First-principles data

At the PET-OMat-S (machine-learned potential) level, Ga5Al2Sb7 (I-4m2, tetragonal) shows a volume of 30.1 Å³/atom.
According to r2SCAN, Hf3Zr3CoBi2 (P-62m) (-0.5% biaxial strain in the (0001) plane) has a volume of 21.5 Å³/atom.
At the r2SCAN level, 8H-ZnS (P6_3mc, hexagonal) (-1.2% (11-20) biaxial strain) shows a volume of 19.3 Å³/atom. Experiment gives unstrained ZnS (8-layer polytype, P63mc) a volume of 19.71 Å³/atom (diffraction).
According to rVV10, SiH3BrClF (Pnma, orthorhombic) has a volume of 17.5 Å³/atom.
At the PBEsol level, YFeTl5 (I4/mmm, tetragonal) shows a volume of 23.8 Å³/atom.
At the MACE-MPA-0 (machine-learned potential) level, Y5Cu4Ga (P4/mmm, tetragonal) shows a volume of 21.7 Å³/atom.
According to PBEsol, ZnMoO3 (R3c, rhombohedral) has a volume of 10.6 Å³/atom.
According to rVV10, urea phase IV (CH4N2O) (P = 1 GPa) (remark: doubtful) has a volume of 7.6 Å³/atom.
At the SOGGA level, AuPAs (P213) shows a volume of 18.3 Å³/atom.
At the r2SCAN+D3(BJ) level, Hg4Se3S (Cm, monoclinic) shows a volume of 26.8 Å³/atom.
At the SevenNet-l3i5 (machine-learned potential) level, Cu2Al2GeO6 (C2/m, monoclinic) shows a volume of 11.4 Å³/atom.
According to PBEsol, SrCaCd4Al4N8 (P1, triclinic) has a volume of 13.4 Å³/atom.